When Al2GaAsSb2 (P3m1, No. 156) (-2.25% biaxial strain parallel to (0001)) is calculated with GGA-PBE, the unit cell dimension a is 4.192 Å, the lattice parameter c is 10.61 Å, the mass density is 4.547 g cm⁻³, the mean nearest-neighbour distance is 2.562 Å, the shortest As–neighbor distance in the first coordination shell is 2.490 Å and the d_max from As to its first coordination shell is 2.538 Å.
We ran GGA-PBEsol on FeIr2Sn3 (Cmmm) and found that its net spin moment is 0.3 μB per atom.
We ran LDA on Cd4S3Se (P3m1, No. 156) and found that its average volume per atom is 25 Å³ per atom.
When MoOS (F-43m) is calculated with PET-OMat-S (machine-learned potential) (remark: without LO-TO splitting), the maximum zone-center phonon frequency (no LO-TO splitting) is 391 cm⁻¹.
We ran LDA on AlInO3 (C2/m, No. 12) (remark: doubtful) and found that its hole effective mass mh* harmonically averaged over directions is 0.917 m_e.
When MgAgAs-type NiLuSb (+3.6% biaxial strain in (111), no Poisson relaxation) is calculated with PBE0, the computed VBM–CBM gap is 0.9 eV.
We ran GGA-PBE on FeCu2GeS4 (Fmm2, No. 42) (+1.5% shear, axes [010] and [001]) and found that its highest spin moment of any atom is 3.091 Bohr magnetons, its energy difference ΔE with respect to the unstrained lattice is 0.555 meV atom⁻¹ and its shear stress is 0.628 GPa. Measurements on unstrained FeCu2GeS4 (I-42m) find an ordered moment of 3.5 μB (for Fe, 4.2 K, powder neutron diffraction).
When ScInN2 (C2) is calculated with GGA-PBE, the formation energy from the elements is -0.8 eV/atom.
We ran SevenNet-l3i5 (machine-learned potential) on RuTiSr2O6 (P4/mbm, No. 127) (+2% biaxial strain parallel to (001)) and found that its average volume per atom is 13 Å³ per atom.
When ZnCd3Se4 (P2_1, No. 4) ([001] axis strained uniaxially by +1.5%) is calculated with r2SCAN+D4, the CBM effective mass is 0.10 m_e.
We ran r²SCAN on Mn2SO4 (Pnma) and found that its net spin moment is 0.0 μB per atom.
We ran CHGNet 0.3.0 (machine-learned potential) on NiCoSi4 (P4/mmm, No. 123) (remark: without LO-TO splitting) and found that its maximum zone-center phonon frequency (no LO-TO splitting) is 333 cm⁻¹.
When Mn (Fm-3m, No. 225) is calculated with GGA-PBEsol, the average volume per atom is 10 Å³ per atom. In the lab, Mn (I-43m) shows a volume of 12.20 Å³/atom (diffraction).
We ran GGA-PBE on Zn2Mg6PN (P4/mmm, No. 123) and found that its formation energy from the elements is -0.1 eV/atom.
When HfNb3O8 (C222) (on the lattice of HfTi3O8) is calculated with GGA-PBEsol, the mean density of states in a window of roughly ±0.4 eV centred on EF is 0.684 states/eV per atom.
We ran r²SCAN on TaVO4 (Cmc2_1, No. 36) (remark: not the ground state; doubtful: it includes the strain energy of another functional's geometry) and found that its formation energy from the elements is -2.8 eV/atom.
We ran LAK on a two-dimensional (2D) nanosheet of WTe2 and found that its ionization potential (IP) is 4.6 eV.
We ran RPBE on Ru4CSi3 (R3, No. 146) and found that its formation energy from the elements is -0.2 eV/atom.
When InCr6P4 (P-6m2, No. 187) is calculated with GGA-PBE, the unit cell dimension a is 7.197 Å and the lattice parameter c is 3.141 Å.
We ran GGA-PBEsol on NbTaO5 (Pmc2_1, No. 26) (under uniaxial strain of -4.5% in the [100] direction, other dimensions fixed) and found that its hole effective mass mh* harmonically averaged over directions is 1.617 m_e, its energy difference ΔE with respect to the unstrained lattice is 28.22 meV atom⁻¹ and its uniaxial stress (tension positive) is -15.46 GPa.
When SnGe4Si (P3m1, No. 156) (-1.5% biaxial strain parallel to (11-20)) is calculated with MACE-MPA-0 (machine-learned potential), the lowest q = 0 optical phonon frequency ν_opt (minus sign if imaginary) is 51.27 cm⁻¹.
When Zr4CAs4 (I4/mmm, No. 139) (+3% biaxial strain parallel to (001)) is calculated with GGA-PBEsol, the unit cell dimension a is 4.778 Å, the lattice parameter c is 20.74 Å, the mass density is 4.745 g cm⁻³, the mean nearest-neighbour distance is 2.528 Å, the shortest Zr–neighbor distance in the first coordination shell is 2.389 Å and the d_max from Zr to its first coordination shell is 2.608 Å.
When Co2MoTi3 (Fmm2, No. 42) (under uniaxial strain of +3% in the [100] direction, other dimensions fixed) is calculated with GGA-PBE, the mean nearest-neighbour distance is 2.531 Å, the shortest Mo–neighbor distance in the first coordination shell is 2.590 Å and the d_max from Mo to its first coordination shell is 3.210 Å.
We ran GGA-PBEsol on cubic perovskite TiPbO3 and found that its formation energy from the elements is -2.4 eV/atom. In experiments on TiPbO3 (distorted CaTiO3 type, P4mm), the formation enthalpy is -286.5 kcal/mol, or -2.485 eV/atom (298 K).